Pt$_3$Fe$_{26}$ in R3m, no. 160; r2SCAN; maximum local moment m$_{max}$: 3.18 Bohr magnetons; net magnetization: 2.38 T; magnitude of the spin polarization at the Fermi level: 67 %; ferromagnetic stabilization energy relative to the lowest competing magnetic order: 50 meV per magnetic atom
Al$_7$Pd$_{16}$Ce$_6$ in I4mm, no. 107; r2SCAN; maximum local moment m$_{max}$: 0.88 Bohr magnetons; net magnetization: 0.07 T; magnitude of the spin polarization at the Fermi level: 25 %
Ti3SnO in Pm-3m; r2SCAN+rVV10; maximum local moment m$_{max}$: 0.61 Bohr magnetons; net magnetization: 0.51 T; magnitude of the spin polarization at the Fermi level: 12 %; ferromagnetic stabilization energy relative to the lowest competing magnetic order: 29 meV per magnetic atom
AuNi$_6$Ge$_2$ in P-3m1, no. 164; r2SCAN (remark: the magnetic order is undecided); maximum local moment m$_{max}$: 0.15 Bohr magnetons; net magnetization: 0.07 T; magnitude of the spin polarization at the Fermi level: 59 %; ferromagnetic stabilization energy relative to the lowest competing magnetic order: 1 meV per magnetic atom
Rb6Cr2Se7 in C2; r2SCAN+rVV10 (remark: the magnetic order is undecided); maximum local moment m$_{max}$: 2.08 Bohr magnetons; net magnetization: 0.09 T; ferromagnetic stabilization energy relative to the lowest competing magnetic order: 0.0 meV per magnetic atom
CoCdO$_3$ in Pnma, no. 62; r2SCAN; maximum local moment m$_{max}$: 1.99 Bohr magnetons; net magnetization: 0.00 T; ferromagnetic stabilization energy relative to the lowest competing magnetic order: -55 meV per magnetic atom
SnIrCo$_2$Sc$_{12}$Si$_2$ in Immm, no. 71; r2SCAN; maximum local moment m$_{max}$: 0.55 Bohr magnetons; net magnetization: 0.00 T; ferromagnetic stabilization energy relative to the lowest competing magnetic order: -5 meV per magnetic atom
Nb3Se8Br4 in Ccce; r2SCAN+rVV10; maximum local moment m$_{max}$: 0.40 Bohr magnetons; net magnetization: 0.00 T; ferromagnetic stabilization energy relative to the lowest competing magnetic order: -2 meV per magnetic atom
InPt$_2$Ba$_5$ in I4/mcm, no. 140; r2SCAN; maximum local moment m$_{max}$: 0.03 Bohr magnetons; net magnetization: 0.01 T; magnitude of the spin polarization at the Fermi level: 4 %
PuNaO$_3$ in Pnma, no. 62; r2SCAN; maximum local moment m$_{max}$: 2.75 Bohr magnetons; net magnetization: 0.51 T; ferromagnetic stabilization energy relative to the lowest competing magnetic order: 13 meV per magnetic atom
RuIn$_{14}$LiO$_{24}$ in P-1, no. 2; r2SCAN (remark: the magnetic order is undecided); maximum local moment m$_{max}$: 1.61 Bohr magnetons; net magnetization: 0.07 T; ferromagnetic stabilization energy relative to the lowest competing magnetic order: -1 meV per magnetic atom
Ba4IrO7 in P-1; r2SCAN; maximum local moment m$_{max}$: 1.16 Bohr magnetons; net magnetization: 0.00 T; ferromagnetic stabilization energy relative to the lowest competing magnetic order: -19 meV per magnetic atom
TiMn$_2$O$_6$ in Pnnm, no. 58; r2SCAN; maximum local moment m$_{max}$: 2.44 Bohr magnetons; net magnetization: 0.00 T; ferromagnetic stabilization energy relative to the lowest competing magnetic order: -39 meV per magnetic atom
AlCo$_2$Ti$_2$Si in P2$_1$/m, no. 11; r2SCAN; maximum local moment m$_{max}$: 0.86 Bohr magnetons; net magnetization: 0.02 T; magnitude of the spin polarization at the Fermi level: 7 %
Mo$_3$O$_4$ in I4$_1$/amd, no. 141; r2SCAN+U (remark: the magnetic order is undecided); maximum local moment m$_{max}$: 2.32 Bohr magnetons; net magnetization: 0.00 T
EuSiN2 in P2_1/c; r2SCAN; maximum local moment m$_{max}$: 6.74 Bohr magnetons; net magnetization: 1.51 T; ferromagnetic stabilization energy relative to the lowest competing magnetic order: 9 meV per magnetic atom
VS in P1, no. 1; r2SCAN; maximum local moment m$_{max}$: 2.01 Bohr magnetons; net magnetization: 0.00 T; ferromagnetic stabilization energy relative to the lowest competing magnetic order: -270 meV per magnetic atom
NbTiO$_4$ in P2$_1$/c, no. 14; r2SCAN; maximum local moment m$_{max}$: 0.36 Bohr magnetons; net magnetization: 0.17 T; magnitude of the spin polarization at the Fermi level: 95 %; ferromagnetic stabilization energy relative to the lowest competing magnetic order: 13 meV per magnetic atom
IrYb$_3$C$_4$ in C2/m, no. 12; r2SCAN+rVV10 (remark: the magnetic order is undecided); maximum local moment m$_{max}$: 0.31 Bohr magnetons; net magnetization: 0.00 T; magnitude of the spin polarization at the Fermi level: 0.00 %; ferromagnetic stabilization energy relative to the lowest competing magnetic order: 0.0 meV per magnetic atom
Ba5Ni2Bi in I4/mcm; r2SCAN; maximum local moment m$_{max}$: 0.38 Bohr magnetons; net magnetization: 0.00 T; magnitude of the spin polarization at the Fermi level: 0.00 %; ferromagnetic stabilization energy relative to the lowest competing magnetic order: -6 meV per magnetic atom
Mg$_3$Cu$_8$GdSbSi$_4$Te$_3$Se$_{12}$ in Pm, no. 6; r2SCAN (remark: the magnetic order is undecided); maximum local moment m$_{max}$: 6.99 Bohr magnetons; net magnetization: 0.11 T
Ni2SiO4 in Fd-3m; r2SCAN+U; maximum local moment m$_{max}$: 1.70 Bohr magnetons; net magnetization: 0.00 T; ferromagnetic stabilization energy relative to the lowest competing magnetic order: -2 meV per magnetic atom [expt.: Ni2SiO4 (Pnma): ordered moment = 2.03 μB (for Ni, 2 K, neutron powder diffraction)]
Co$_4$SrSi$_2$ in P4/nmm, no. 129; r2SCAN (remark: the magnetic order is undecided); maximum local moment m$_{max}$: 1.90 Bohr magnetons; net magnetization: 0.00 T; magnitude of the spin polarization at the Fermi level: 0.00 %; ferromagnetic stabilization energy relative to the lowest competing magnetic order: -1 meV per magnetic atom
IrPb$_2$O$_6$ in P4$_2$/mnm, no. 136; r2SCAN (remark: the magnetic order is undecided); maximum local moment m$_{max}$: 0.51 Bohr magnetons; net magnetization: 0.11 T; magnitude of the spin polarization at the Fermi level: 59 %; ferromagnetic stabilization energy relative to the lowest competing magnetic order: 3.6 meV per magnetic atom
Gd$_4$La$_2$O$_9$ in C2/m, no. 12; HSE06 (remark: the magnetic order is undecided); maximum local moment m$_{max}$: 6.87 Bohr magnetons; net magnetization: 0.00 T; ferromagnetic stabilization energy relative to the lowest competing magnetic order: -2 meV per magnetic atom
garnet-type Fe$_3$Na$_3$Te$_2$O$_{12}$; r2SCAN+U (remark: the magnetic order is undecided); maximum local moment m$_{max}$: 3.78 Bohr magnetons; net magnetization: 0.00 T; ferromagnetic stabilization energy relative to the lowest competing magnetic order: -34 meV per magnetic atom
GdAl23Ge6O48 in Pm; PBE0 (remark: the magnetic order is undecided); maximum local moment m$_{max}$: 6.81 Bohr magnetons; net magnetization: 0.11 T
IrCa$_4$O$_6$ in R-3c, no. 167; r2SCAN (remark: the magnetic order is undecided); maximum local moment m$_{max}$: 0.46 Bohr magnetons; net magnetization: 0.08 T; magnitude of the spin polarization at the Fermi level: 100 %; ferromagnetic stabilization energy relative to the lowest competing magnetic order: 3 meV per magnetic atom [expt.: ordered moment = 0.42 μB (for Ir, taking the moments' arrangement from a calculation, at 4 K, by neutron diffraction, on a powder)]
Nd3Y2Ge3 in P63/mcm; r2SCAN (remark: 4f moments left out; the magnetic order is undecided); maximum local moment m$_{max}$: 0.12 Bohr magnetons; net magnetization: 0.05 T; magnitude of the spin polarization at the Fermi level: 19 %; ferromagnetic stabilization energy relative to the lowest competing magnetic order: 1 meV per magnetic atom
Ir$_5$Cs$_2$O$_{10}$ in C2/m, no. 12; r2SCAN (remark: the magnetic order is undecided); maximum local moment m$_{max}$: 0.28 Bohr magnetons; net magnetization: 0.00 T; magnitude of the spin polarization at the Fermi level: 0.00 %; ferromagnetic stabilization energy relative to the lowest competing magnetic order: -1 meV per magnetic atom
ZnHg$_{15}$Ag$_8$GdB$_7$Se$_{32}$ in P-4, no. 81; r2SCAN+rVV10 (remark: the magnetic order is undecided); maximum local moment m$_{max}$: 7.01 Bohr magnetons; net magnetization: 0.05 T; ferromagnetic stabilization energy relative to the lowest competing magnetic order: 0.0 meV per magnetic atom
TcMo$_2$In$_{17}$SbO$_{36}$ in P1, no. 1; r2SCAN (remark: the magnetic order is undecided); maximum local moment m$_{max}$: 1.69 Bohr magnetons; net magnetization: 0.05 T; ferromagnetic stabilization energy relative to the lowest competing magnetic order: 0.0 meV per magnetic atom